| crystal | symmetry | system | functional | remark | result | lab value |
|---|---|---|---|---|---|---|
| hexagonal TaSi2 | - | - | DFT-PBE | - | elastic stiffness coefficient c33 460.9 GPa; elastic stiffness coefficient c44 135.9 GPa | C33 = 476.7 GPa (resonant ultrasound spectroscopy), C44 = 143.7 GPa (resonant ultrasound spectroscopy) |
| MoFeB2 | Pmc21 | -1% biaxial strain in the (100) plane | DFT-PBEsol | - | net magnetic moment μ 0.4 μ_B/atom | - |
| Ga2AlAs3 | Imm2, No. 44 | -1% isotropic strain within the (001) plane | DFT-PBEsol | - | cell parameter a 3.971 angstrom; unit cell dimension b 11.91 angstrom; lattice parameter c 5.718 angstrom; theoretical density 4.806 g/cm^3; avg. NN distance rNN 2.444 angstrom; shortest center-to-vertex distance in the As coordination polyhedron 2.443 angstrom | - |
| Ga6AlSb7 | Imm2, No. 44 | +0.5% isotropic strain within the (001) plane | DFT (LDA) | - | calculated VBM–CBM gap 0.0 eV | - |
| NiIn2SnO6 | P-6m2, No. 187 | +3.6% isotropic strain within the (0001) plane | DFT-PBEsol | - | calculated VBM–CBM gap 0.0 eV | - |
| Si4CGe3 | Amm2 | - | rVV10 | doubtful | near-Fermi-level density of states (DOS, window half-width ≈ 0.2 eV) 0.123 states/eV per atom | - |
| MnRhNiSn | F-43m | +3% biaxial strain in the (111) plane | DFT-PBE | - | net magnetic moment μ 1.1 μ_B/atom | unstrained MnRhNiSn (L2_1 Heusler, Fm-3m): saturation moment per atom = 1.01 μB |
| ZrSi3O8 | Fmm2, No. 42 | - | DFT-r2SCAN | - | longest Si–neighbour distance in the first coordination sphere 1.620 angstrom | - |